| Formula | Space group | Case | Method | Result | lab value |
|---|---|---|---|---|---|
| orthorhombic RbKAl₂F₈ | Cmmm | neutral fluorine vacancy (site 3 of 3), 24-atom simulation cell, with respect to the elemental phases | GGA-PBEsol | energy of formation 6.7 eV | - |
| matlockite-type BaFCl | P4/nmm | (100) surface, 8.9 Å film | rev-vdW-DF2 | ionization energy 6.5 eV | - |
| trigonal GaAl₂AsSb₂ | P3m1 | (112̄0) surface plane, 4.3-Å-thick slab | HSE06@PBE | ionization energy 5.5 eV | - |
| alpha-cristobalite silicon dioxide | - | (001) surface plane, 7.1-Å-thick slab | LDA | E_vac − E_CBM 4.9 eV | SiO2 (amorphous): electron affinity 0.9 eV (300 K, approximate) |
| monoclinic Al₄PAs₂Sb | Cm | (010) surface plane, 10.2-Å-thick slab | LDA | E_vac − E_CBM 4.8 eV | - |
| trigonal Tl₂TiF₆ | P3̄m1 | (112̄0) surface plane, 11.8-Å-thick slab | GGA-PBEsol | average distance from each atom to its closest neighbor 2.072 Å; geometric slab thickness excluding atomic radii 11.24 Å; min. internuclear distance 1.818 Å | - |
| monoclinic wolframite scandium niobate | - | neutral scandium-on-niobium antisite defect, 24-atom simulation cell, with respect to the elemental phases | GGA-PBEsol | energy of formation 3.5 eV | - |
| γ-CsPbI3 | Pnma | (010) surface, 9.8 Å film | WC | ionization energy 5.6 eV | CsPbI3 (orthorhombic perovskite, Pnma): ionisation energy 6.25 eV (film, UPS with fitted band onset) |
| orthorhombic Al₂In₂PAs₂Sb | Pmm2 | - | GGA-PBE | G_VRH 30.66 GPa; Young's modulus (Voigt–Reuss–Hill average) 77.72 GPa; ω_max(Γ) of the simulation cell 349.7 1/cm; mixing energy relative to In₄PAs₂Sb and Al₄PAs₂Sb in the Pmm2 structure 18.95 meV per atom; Poisson's ratio ν_H in the Hill approximation 0.267; Vickers hardness (empirical model) 4.629 GPa | - |
| WGeSi | I4mm | - | PET-OMat-S (machine-learned potential) | K_0 189 GPa | - |
| trigonal Ga₃PAsSb | P3m1 | (112̄0) surface plane, 8.1-Å-thick slab | GGA-PBEsol | theoretical band gap 0.8 eV | - |
| orthorhombic PtPdGe₂ | Pmn2₁ | - | GGA-PBE | a-axis length 3.694 Å; b-axis lattice constant 5.815 Å; c-axis lattice parameter 6.235 Å | - |
| rhombohedral GeSi₃ | R3m | (112̄0) surface plane, 3.9 Å thick hydrogen-passivated film | PET-MAD-S 1.6 (machine-learned potential) | γ (relative to bulk and molecular H₂) 0.272 J/m2 | - |
| wurtzite MgO | P63mc | (10-10) surface, 14.3 Å film | GGA-PBE | ionization energy 5.2 eV | MgO (Fm-3m): ionisation energy 6.7 eV (MIES) |
| VSnSe4 | P2/m | - | GGA-PBE | near-Fermi-level density of states (DOS, window half-width ≈ 0.2 eV) 0.562 states/eV per atom; spin polarization near the Fermi level 53.16 %; largest single-site spin moment (m_max) 1.171 Bohr magnetons | - |
| Na5LiCl4Br2 | C2 | - | PET-MAD-S 1.6 (machine-learned potential) | G_VRH 14.77 GPa; Young's modulus (Voigt–Reuss–Hill average) 37.28 GPa; ω_max(Γ) of the simulation cell 246.7 1/cm; mixing energy relative to Li₃Cl₂Br and Na₃Cl₂Br in the Immm structure 8.677 meV per atom; Poisson's ratio ν_H in the Hill approximation 0.262; speed of sound (longitudinal, polycrystalline) 4.205 km/s | - |